AgZn2AlS4 (I-42m) by r2SCAN => ρ 4.012 g/cc, mean nearest-neighbor separation 2.314 Å, unit-cell parameter a 5.538 Å, c 10.63 Å, average Zn-site bond length (4 nearest neighbors) 2.349 Å
trigonal Cl₆InK₂Li (P-3m1) by r2SCAN => ρ 2.580 g/cc, mean nearest-neighbor separation 2.710 Å, unit-cell parameter a 7.041 Å, c 6.187 Å, average distance from K to its 12 nearest neighbors 3.621 Å
CsCl-type CoFe, (110) biaxial strain, ε = -2.4% by r2SCAN => ρ 8.633 g/cc, mean nearest-neighbor separation 2.399 Å, shortest center-to-vertex distance in the Co coordination polyhedron 2.399 Å, longest Co bond length in the first coordination shell 2.462 Å, lattice strain perpendicular to the (110) planes 1.413 %; vs lab value: unstrained CoFe (wairauite, Pm-3m): density 8.2 g/cm³
monoclinic Au₂F₈Ni (C2/m) by r²SCAN+rVV10 => ρ 6.907 g/cc, mean nearest-neighbor separation 1.936 Å, unit-cell parameter a 8.814 Å, unit-cell parameter b 6.388 Å, c 5.279 Å, conventional unit cell angle β 102.0 °
hexagonal CuRu₅ (P-62m) by r2SCAN => ρ 11.91 g/cc, mean nearest-neighbor separation 2.611 Å, unit-cell parameter a 4.629 Å, c 4.274 Å, average Cu-site bond length (12 nearest neighbors) 2.640 Å
tetragonal magnesium cyanamide (I-4m2) by r2SCAN => ρ 1.919 g/cc, mean nearest-neighbor separation 1.432 Å, unit-cell parameter a 3.435 Å, c 9.436 Å, average Mg-site bond length (4 nearest neighbors) 2.059 Å
In2NAs (R3m) by r2SCAN => ρ 6.149 g/cc, mean nearest-neighbor separation 2.297 Å, unit-cell parameter a 3.888 Å, c 19.72 Å, average N-site bond length (4 nearest neighbors) 2.277 Å
ZnV2Ga4 (I4/mmm) by r2SCAN => ρ 6.907 g/cc, mean nearest-neighbor separation 2.589 Å, unit-cell parameter a 6.402 Å, c 5.235 Å, average Zn-site bond length (4 nearest neighbors) 2.577 Å
tetragonal GaHf₄Pb (I422) by r2SCAN => ρ 12.88 g/cc, mean nearest-neighbor separation 2.847 Å, unit-cell parameter a 6.846 Å, c 5.451 Å, average Ga-site bond length (10 nearest neighbors) 2.898 Å
orthorhombic Ru₃Sc₂Si₃Ta (Amm2) by r2SCAN => ρ 8.040 g/cc, mean nearest-neighbor separation 2.527 Å, unit-cell parameter a 3.513 Å, unit-cell parameter b 11.50 Å, c 6.731 Å, average Ta-site bond length (11 nearest neighbors) 2.807 Å
hafnium indium carbide MAX phase by r2SCAN => ρ 11.41 g/cc, mean nearest-neighbor separation 2.484 Å, unit-cell parameter a 3.315 Å, c 14.79 Å, average In-site bond length (12 nearest neighbors) 3.225 Å; vs lab value: density 11.57 g/cm³ (theoretical density from lattice parameters), a = 3.31 Å (powder, X-ray diffraction)
tetragonal Ga₃GeTi₄Y₄ (I4mm) by PBEsol => ρ 5.518 g/cc, mean nearest-neighbor separation 2.810 Å, unit-cell parameter a 5.718 Å, c 15.26 Å, average Ga-site bond length (9 nearest neighbors) 2.884 Å
trigonal CTiV (P3m1), superlattice period 1 + 1 by PBEsol => ρ 5.308 g/cc, mean nearest-neighbor separation 2.042 Å, unit-cell parameter a 2.930 Å, c 4.664 Å, average distance from V to its 3 nearest neighbors 2.013 Å, average distance from Ti to its 3 nearest neighbors 2.099 Å
triclinic Br₂Cl₂I₄KRb₃ (P1) by PBEsol => ρ 3.466 g/cc, mean nearest-neighbor separation 3.036 Å, unit-cell parameter a 6.600 Å, unit-cell parameter b 6.605 Å, c 11.61 Å, average distance from Rb to its 5 nearest neighbors 3.342 Å
W2VC3 (Cm) by r2SCAN => ρ 12.54 g/cc, mean nearest-neighbor separation 2.151 Å, unit-cell parameter a 7.477 Å, unit-cell parameter b 2.892 Å, c 5.712 Å, conventional unit cell angle β 102.8 °
tetragonal HfN₂Ta (I4₁/amd) by r2SCAN => ρ 14.53 g/cc, mean nearest-neighbor separation 2.224 Å, unit-cell parameter a 4.460 Å, c 8.906 Å, average Ta-site bond length (6 nearest neighbors) 2.228 Å
cubic AlHfIrRu (F-43m) by HSE06 => ρ 13.66 g/cc, mean nearest-neighbor separation 2.700 Å, unit-cell parameter a 6.237 Å, average Hf-site bond length (8 nearest neighbors) 2.700 Å
tetragonal Al₂Pt₂TaV (P-4m2) by HSE06 => ρ 10.75 g/cc, mean nearest-neighbor separation 2.561 Å, average distance from Ta to its 4 nearest neighbors 2.593 Å, average distance from V to its 4 nearest neighbors 2.546 Å
BiAlPAs (R3m) by r2SCAN => ρ 5.159 g/cc, mean nearest-neighbor separation 2.537 Å, unit-cell parameter a 4.030 Å, c 46.94 Å, average Bi-site bond length (4 nearest neighbors) 2.838 Å
orthorhombic ordered Mo₀.₅W₀.₅O₃ (Pma2) by HSE06 => ρ 5.583 g/cc, mean nearest-neighbor separation 1.766 Å, unit-cell parameter a 7.355 Å, unit-cell parameter b 7.710 Å, c 3.942 Å, average distance from W to its 6 nearest neighbors 1.937 Å
rhombohedral ordered GeS₀.₈Te₀.₂ (R-3m) by r2SCAN => ρ 4.903 g/cc, mean nearest-neighbor separation 2.739 Å, unit-cell parameter a 3.906 Å, c 47.60 Å, average Ge-site bond length (6 nearest neighbors) 2.759 Å
monoclinic Al₂As₂BSb (Pm) by HSE06 => ρ 4.369 g/cc, mean nearest-neighbor separation 2.271 Å, unit-cell parameter a 6.858 Å, unit-cell parameter b 3.892 Å, c 9.581 Å, conventional unit cell angle β 90.42 °
cubic chromium dioxide (Pa-3) by r2SCAN => ρ 5.323 g/cc, mean nearest-neighbor separation 1.931 Å, unit-cell parameter a 4.715 Å, average O-site bond length (4 nearest neighbors) 2.050 Å; vs lab value: CrO2 (P42/mnm): density 4.9 g/cm³
rhombohedral O₆Sc₂SiZn (R3) by r2SCAN => ρ 4.323 g/cc, mean nearest-neighbor separation 1.872 Å, unit-cell parameter a 5.119 Å, c 14.18 Å, average Si-site bond length (6 nearest neighbors) 1.816 Å
cubic F₆YZr (Fm-3m), +1.5% uniaxial deformation along [110] by r2SCAN => ρ 3.108 g/cc, mean nearest-neighbor separation 2.108 Å, shortest center-to-vertex distance in the Zr coordination polyhedron 2.097 Å, longest Zr bond length in the first coordination shell 2.098 Å, average lateral strain -0.806 %
orthorhombic PdSi₂ (Pnnm) by r2SCAN => ρ 5.685 g/cc, mean nearest-neighbor separation 2.399 Å, unit-cell parameter a 5.762 Å, unit-cell parameter b 5.963 Å, c 2.764 Å, average Pd-site bond length (8 nearest neighbors) 2.546 Å
cubic dizirconium carbide by r2SCAN => ρ 6.166 g/cc, mean nearest-neighbor separation 2.295 Å, unit-cell parameter a 9.428 Å, average Zr-site bond length (3 nearest neighbors) 2.295 Å
Ag2CdHfSe2Te2 (Fmm2) by r2SCAN => ρ 6.226 g/cc, mean nearest-neighbor separation 2.636 Å, unit-cell parameter a 8.769 Å, unit-cell parameter b 8.966 Å, c 12.48 Å, average Hf-site bond length (4 nearest neighbors) 2.633 Å
cubic potassium hexaiodotellurate (Fm-3m) by r2SCAN => ρ 4.011 g/cc, mean nearest-neighbor separation 3.209 Å, unit-cell parameter a 11.70 Å, average K-site bond length (12 nearest neighbors) 4.137 Å
trigonal SnTe₄Ti (P3m1) by r²SCAN+D3(BJ) => ρ 6.181 g/cc, mean nearest-neighbor separation 2.856 Å, unit-cell parameter a 3.968 Å, c 13.34 Å, average Ti-site bond length (6 nearest neighbors) 2.803 Å
hexagonal LiRbS (P-6m2) by PBEsol => ρ 2.810 g/cc, mean nearest-neighbor separation 2.753 Å, unit-cell parameter a 4.191 Å, c 4.835 Å, average S-site bond length (3 nearest neighbors) 2.420 Å
cubic VZn₃ (Pm-3m) by PBEsol => ρ 7.748 g/cc, mean nearest-neighbor separation 2.655 Å, unit-cell parameter a 3.755 Å, average V-site bond length (12 nearest neighbors) 2.655 Å; vs lab value: a = 3.848 Å (diffraction)